DFT results

MgZnO2 in P3m1 was studied in PBE+U, where its volume equals 12 Å³ per atom. Within PBE, beta-Ge3N4 in P6_3/m (+2% biaxial strain in (0001), no Poisson relaxation) is found to have a conduction-band effective mass of 0.20 m_e. Within PBE+D3(BJ), ordered MoSe1.5Te0.5 in Imm2 ((010)-plane biaxial strain: -0.75%) is found to have a lattice parameter a of 3.308 Å, a lattice parameter b of 26.17 Å, a length of lattice vector c of 5.719 Å, a calculated density of 7.465 g/cm³, an average nearest-neighbor distance of 2.555 Å and a d_min(Se–first shell) of 2.519 Å. Within WC, HfSSe in P3m1 is found to have a calculated smallest direct gap of 1.492 eV. Within r²SCAN, cubic SrVO3 in Pm-3m (at 12 GPa) (remark: doubtful) is found to have a Voigt–Reuss–Hill shear modulus of 139.7 GPa, a Young's modulus (Voigt–Reuss–Hill average) of 347.5 GPa, an elastic constant C11 of 411.7 GPa, an elastic constant C12 of 133.5 GPa, an elastic constant C44 of 140.0 GPa and a maximum local spin moment of 0.932 μ_B. Experimentally, SrVO3 (Pm-3m) at ambient pressure has a shear modulus of 90 GPa and a Young's modulus of 224 GPa. NbWSi4 in P2_1/m (+2.4% biaxial strain in (001), no Poisson relaxation) was studied in PBEsol, where its average nearest-neighbor distance equals 2.630 Å, its d_min(W–first shell) equals 2.623 Å and its maximum first-shell bond length around tungsten equals 2.725 Å. Ta3VO10 in Pm was studied in r²SCAN, where its directionally averaged hole effective mass (harmonic mean) equals 2.928 m_e. Within PBE, Ba2SrO3 in P-3m1 (at a pressure of 4 GPa) is found to have a lattice parameter a of 3.806 Å, a length of lattice vector c of 9.366 Å, a calculated density of 5.797 g/cm³, an average nearest-neighbor distance of 2.677 Å, a d_min(O–first shell) of 2.619 Å and a maximum first-shell bond length around oxygen of 2.735 Å. layered perovskite K2MnF4 (under uniaxial strain of -0.75% in the [110] direction) was studied in r²SCAN, where its magnetization M equals 0.0 μB per atom. ordered InP0.5As0.5 in P3m1 ((0001)-plane biaxial strain: +2%) was studied in GFN1-xTB (tight binding), where its strain energy Es equals 6.545 meV per atom and its mean in-plane normal stress in the tension-positive convention equals 1.894 GPa. Ni2Co3Al3 in P4mm was studied in PBE, where its density of states within about 0.2 eV of the Fermi energy equals 0.915 states/eV per atom, its spin polarization around the Fermi energy equals -48.89 % and its maximum local spin moment equals 1.195 μ_B. ordered Cd0.5Hg0.5Se in P-4m2 ((001)-plane biaxial strain: -0.5%) was studied in r²SCAN, where its volume equals 29 Å³ per atom. Within PBEsol, InGa2N3 in Cmc2_1 (under uniaxial strain of -1% in the [100] direction) is found to have a lattice parameter a of 3.246 Å, a lattice parameter b of 17.24 Å, a length of lattice vector c of 5.374 Å, a calculated density of 6.543 g/cm³, an average nearest-neighbor distance of 1.973 Å and a d_min(Ga–first shell) of 1.930 Å. Within PBE, ordered AlP0.75Sb0.25 in Amm2 is found to have a volume of 23 Å³ per atom. Within PBE, half-Heusler HfNiSi is found to have a lattice parameter a of 5.783 Å, a calculated density of 9.110 g/cm³, an average nearest-neighbor distance of 2.504 Å, a d_min(Hf–first shell) of 2.504 Å and a maximum first-shell bond length around hafnium of 2.504 Å. CoNiGe4 in P4/nmm was studied in MACE-MPA-0 (machine-learned potential) (remark: without LO-TO splitting), where its highest Γ-point phonon frequency equals 225 cm⁻¹.